DFT results

| Compound | Symmetry | Case | Functional | Remark | Result | experiment |
|---|---|---|---|---|---|---|
| ordered Sn0.5Si0.5O2 | Cc, monoclinic | - | DFT (PBEsol) | - | theoretical direct gap Eg,dir 3.206 eV | - |
| Ti4CoAl7 | Imm2 | - | SCAN | - | DOS near EF (about ±0.4 eV) 0.574 states/eV per atom | - |
| As1 Bi1 Ga1 In1 | R3m, rhombohedral | - | DFT (PBEsol) | - | C44 19.73 GPa; νH 0.300; isotropic aggregate VP 3.440 km s⁻¹; speed of sound (shear waves, polycrystal) 1.839 km s⁻¹; Debye temperature from elastic wave velocities 197.2 K | - |
| Ba1 Se1 | Fm-3m, cubic | on the lattice of SrSe | DFT-LDA | without LO-TO splitting | ω_max(Γ) 150 cm^-1 | unstrained Ba1 Se1 (Fm-3m): highest zone-centre phonon 100 cm⁻¹ (infrared reflection TO mode) |
| ordered Ta0.5Nb0.5C | P-6m2, hexagonal | -0.75% biaxial strain in the (0001) plane | WC | - | DOS near EF (about ±0.2 eV) 0.815 states/eV per atom; strain energy 2.982 meV atom⁻¹; average in-plane stress (σxx + σyy)/2 (tensile > 0) -4.940 GPa | - |
| ordered In0.5Ga0.25Al0.25Sb | R3m, rhombohedral | - | DFT (PBE) | without LO-TO splitting | ω_max(Γ) 300 cm^-1 | - |
| ordered HfS0.5Se1.5 | - | ultrathin sheet, +3% biaxial strain in its plane | DFT (PBE) | - | wavenumber of the lowest-lying optical phonon at the Brillouin zone centre (negative if imaginary) 31.58 cm^-1 | - |
| HfZrSeS3O2 | - | sheet, -2% biaxial strain in its plane | HSEsol | doubtful | conduction band minimum below the vacuum level 3.72 eV | - |
| O1 Sn1 | Pmn21, orthorhombic | - | HSEsol | - | theoretical Eg 2.12 eV | O1 Sn1 (P4/nmm): band gap 0.7 eV (indirect, approximate) |
| Co2 O4 Pb1 Pd1 | P2/m, monoclinic | +1.5% uniaxial strain along [010] | DFT (PBEsol) | - | theoretical Eg 0.00 eV | - |
| InGaAlP3 | P3m1 | -1% biaxial strain in the (10-10) plane | DFT (PBEsol) | - | volume 21.6 Å3/atom | - |
| CuIn2SbS2 | I-4m2 | - | DFT (PBEsol) | - | volume 24.9 Å3/atom | - |
| hcp Re | - | - | r2SCAN meta-GGA | - | volume 14.7 Å3/atom | volume 14.71 Å³/atom (diffraction) |
| Sb2 Te3 | - | ultrathin sheet | revPBE+D3(BJ) | - | conduction band minimum below the vacuum level 3.92 eV | - |
| Zn2As3I | C2/c | - | DFT (PBE) | - | ΔHf -0.25 eV atom⁻¹ | - |
| Ga1 In1 N4 Sc1 Y1 | P2/m, monoclinic | - | DFT (PBEsol) | - | theoretical direct gap Eg,dir 0.266 eV | - |
| C5 Nb5 Ta1 | Cm, monoclinic | - | AM05 | - | DOS near EF (about ±0.4 eV) 0.346 states/eV per atom | - |
| Ag2 Cu1 Ir3 | P3m1, trigonal | - | DFT (PBE) | - | DOS near EF (about ±0.4 eV) 0.886 states/eV per atom | - |
| B1 Ga2 N4 Sc1 | Pm, monoclinic | - | mBJ | doubtful | harmonic mean of the directional hole effective masses 1.820 m0 | - |
| SnGeSi | Imm2 | +3% uniaxial strain along [100], other dimensions held | LAK | doubtful: the gap is so narrow that the bands may be crossed or inverted | theoretical direct gap Eg,dir 0.021 eV | - |
| ordered Hf0.5Zr0.5SnSe4 | - | ultrathin sheet, +2.4% uniaxial strain in its plane, at right angles to a shortest lattice vector, other dimensions held | DFT (PBEsol) | doubtful | strain energy 3.939 meV atom⁻¹ | - |
| ordered Cd0.25Hg0.25Zn0.5S | P3m1, trigonal | -2% biaxial strain in the (0001) plane | r2SCAN meta-GGA | - | harmonic mean of the directional hole effective masses 0.373 m0 | - |
| Al1 Na1 S1 Se1 | R3m, rhombohedral | - | revPBE+D3(BJ) | without LO-TO splitting | ω_max(Γ) 599 cm^-1 | - |
| In1 N2 Y1 | R-3m, rhombohedral | - | DFT (PBE) | - | harmonic mean of the directional hole effective masses 0.650 m0 | - |